Within GGA-PBEsol, FeGaO3 (R-3) (uniaxial strain ε = -1.5% along [1-100]) is found to have a maximum site-projected spin moment of 3.851 μ_B, an E_strain of 1.734 meV/atom and a σ (uniaxial, tension positive) of -3.601 GPa. In the lab, unstrained FeGaO3 (Pna21) shows an ordered moment of 3.9 μB (for Fe, Fe1 site).

KO6TaTi2 (P4mm) was studied in HSEsol (remark: not the ground state), where its maximum site-projected spin moment equals 1.193 μ_B.

Within HSE, MoTe4Ti (P4/mmm) (under biaxial strain of +1.5% in the (001) plane, other dimensions fixed) is found to have a maximum site-projected spin moment of 1.947 μ_B.

BaCr4La3O12 (Pm) was studied in PBE+U, where its maximum site-projected spin moment equals 2.860 μ_B.

NaO2V (C2/m) was studied in HSE, where its maximum site-projected spin moment equals 1.526 μ_B. When NaO2V (C2/m) is measured, the ordered moment is 0.98 μB (powder, for V).

Within LDA (VWN)+U, GeMnS2 (C2/m) (under biaxial strain of -1.5% in the (001) plane, other dimensions fixed) is found to have a maximum site-projected spin moment of 4.430 μ_B.

CoO7Sr3Ta (Aea2) was studied in r²SCAN, where its maximum site-projected spin moment equals 2.880 μ_B.

Within r²SCAN, F7KMn2Tl2 (I4/mmm) is found to have a maximum site-projected spin moment of 4.590 μ_B.

Lu3NiGa10 (Cm) was studied in GGA-PBE, where its maximum site-projected spin moment equals 0.000 μ_B.

Within LAK, Sr2NiMoO6 (Fm-3m) is found to have a maximum site-projected spin moment of 1.699 μ_B. As measured, Sr2NiMoO6 (I4/m) has an ordered moment of 1.88 μB (for Ni, 20 K, neutron powder diffraction).

Within PBE+U, AgAsCo2O4 (Pmn2_1) is found to have a maximum site-projected spin moment of 2.630 μ_B.

Within GGA-PBEsol, AlNiS7Y3 (P6_3) (↑↓↑↓ spin stacking of (0001) planes) is found to have a maximum site-projected spin moment of 1.092 μ_B.

F10Lu2MnSr (I4/mmm) was studied in r²SCAN, where its maximum site-projected spin moment equals 4.640 μ_B.

Within HSE, MnBr2 (C2/m) is found to have a maximum site-projected spin moment of 4.540 μ_B. In experiments on MnBr2 (CdI2 type, P-3m1), the ordered moment is 5 μB (for Mn).

Cr2Ga6Ta3 (Pmmn) was studied in GGA-PBE, where its maximum site-projected spin moment equals 0.370 μ_B.

O3-type sodium thiochromite was studied in B3LYP, where its maximum site-projected spin moment equals 3.037 μ_B. Experimentally, it has an ordered moment of 2.48 μB (for Cr, powder neutron diffraction).

Within PBE+U, Gd2Pt3Ge2 (Pbam) is found to have a maximum site-projected spin moment of 6.890 μ_B.

MnS8Ta4 (P6_3/mmc) (+2.4% (0001) biaxial strain) was studied in GGA-PBE, where its maximum site-projected spin moment equals 3.951 μ_B, its E_strain equals 15.36 meV/atom and its average in-plane stress (tensile positive) equals 5.412 GPa. Measurements on unstrained Mn0.25TaS2 (alloy) find an ordered moment of 4.2 μB (for Mn, 4.2 K).

Within GGA-PBE, Mn5Pd5B2 (I-4) is found to have a maximum site-projected spin moment of 3.440 μ_B.

Within r²SCAN, BaMn2O9Ti2 (Pmmn) is found to have a maximum site-projected spin moment of 2.890 μ_B.

Within GGA-PBEsol, CdMnSeTe (P3m1) is found to have a maximum site-projected spin moment of 4.358 μ_B.

Within r²SCAN, LiMnO4Sb (P4_322) is found to have a maximum site-projected spin moment of 4.490 μ_B.

Within r²SCAN, BaMn7O12 (Im-3) is found to have a maximum site-projected spin moment of 3.890 μ_B.

CdMnTe2 (I-42d) was studied in GGA-PBE, where its maximum site-projected spin moment equals 4.154 μ_B.